[vdW-DF2] rock-salt RbBr: calculated least direct gap = 3.78 eV; vs expt.: band gap 7.4 eV (rocksalt)
[RPBE] Li2In2SiSe6 in Cc, monoclinic: calculated least direct gap = 1.61 eV; vs expt.: band gap 2.54 eV (powder)